Calculated properties

| Formula | Space group | Case | Method | Remark | Result | measured |
|---|---|---|---|---|---|---|
| magnesium indium telluride | P-42m | - | DFT (r2SCAN) | - | E_f -0.64 eV atom⁻¹ | - |
| CuC2N2S2 | C2/m | - | r2SCAN+rVV10 | - | ρ_calc 2.599 g/cc; mean NN distance 1.399 Å; unit cell dimension a 10.33 Å; b lattice parameter 3.799 Å; length of lattice vector c 5.975 Å; conventional unit cell angle β 101.7 degrees | CuC2N2S2 (P-1): density 2.356 g/cm³ |
| Li2AgAsS4 | I-42m | biaxial ε∥ = +3%, (100) plane | DFT (r2SCAN) | - | volume 21.3 A^3/atom | - |
| Sn3PbS2Se2 | C2/m | - | MACE-MPA-0 (machine-learned potential) | - | volume 27.0 A^3/atom | - |
| HgGaAlSe4 | I-4 | - | rMS-RPBEl | - | electron effective mass 0.17 m_e | - |
| Sr2SSe | R3m | - | hybrid DFT (HSE06) | - | volume 29.4 A^3/atom | - |
| rock-salt GaN | Fm-3m | +2% uniaxial strain along [001] | PET-OMAD-S (machine-learned potential) | - | volume 9.5 A^3/atom | unstrained GaN (P63mc): volume 11.52 Å³/atom (diffraction) |
| RbSnInBr2Cl4 | C2 | - | DFT (PBEsol) | - | volume 34.6 A^3/atom | - |
| Ga2AlBN4 | P-42m | - | PET-OMat-S (machine-learned potential) | without LO-TO splitting | ω_max(Γ) 738 cm-1 | - |
| SrMgSi3 | I-4m2 | - | hybrid DFT (HSE06) | - | average DOS within approximately ±0.2 eV of the Fermi level 0.266 states/eV per atom | - |
| HfNi2Si3 | P-4m2 | - | vdW-DF3-opt2 | - | volume 14.8 A^3/atom | - |
| Cs2LiAg3F6 | C2 | cell parameters taken from Cs2Na3LiF6 | DFT (r2SCAN) | - | mean NN distance 2.188 Å; average of the 5 shortest interatomic distances from the Ag site 2.336 Å | - |
| Ba3HfZrTiO9 | P3m1 | biaxial ε∥ = -1%, (0001) plane | DFT (r2SCAN) | - | energy relative to the unstrained structure 3.073 meV/atom; mean biaxial stress (tension positive) -3.560 GPa | - |
| NiCuAl2 | P4/mmm | - | DFT (PBEsol) | without LO-TO splitting | ω_max(Γ) 350 cm-1 | - |
| cobalt carbodiimide | P6_3/mmc | biaxial ε∥ = -2%, (0001) plane | DFT (r2SCAN) | - | lattice strain Δd/d0 of the (0001) planes 0.969 % | - |
| Ru3Zn2Ge | P2/m | - | optB88-vdW | - | average DOS within approximately ±0.4 eV of the Fermi level 1.025 states/eV per atom | - |
| chalcopyrite silver gallium selenide | I-42d | - | hybrid DFT (HSE06) | - | volume 25.1 A^3/atom | volume 24.26 Å³/atom (diffraction) |
| ZnSiSb2 | I-42d | biaxial ε∥ = +0.5%, (100) plane | DD-RSH-CAM | - | computed lowest direct band-gap energy E_dir 1.180 eV | - |
| Cd3ZnS2Te2 | P3m1 | at 3 GPa | DFT (r2SCAN) | without LO-TO splitting | ω_max(Γ) 324 cm-1 | - |
| Mo3TiC2Ge2 | P3m1 | cell parameters taken from Nb3TiC2Ge2 | HSE03 | - | computed electronic band gap 0.00 eV | - |
| VW3N4 | Amm2 | - | hybrid DFT (HSE06) | - | average DOS within approximately ±0.2 eV of the Fermi level 0.408 states/eV per atom | - |
| TaPt | Cmcm | - | DFT (LDA) | - | average DOS within approximately ±0.2 eV of the Fermi level 0.916 states/eV per atom; average vF 3.175 10⁵ m/s | - |
| ScNb2B6 | P6/mmm | - | MS2 | - | average DOS within approximately ±0.2 eV of the Fermi level 0.219 states/eV per atom | - |
| TiRh2Al3 | P4/mmm | biaxial ε∥ = +1.5%, (001) plane | hybrid DFT (HSE06) | without LO-TO splitting | ω_max(Γ) 404 cm-1 | - |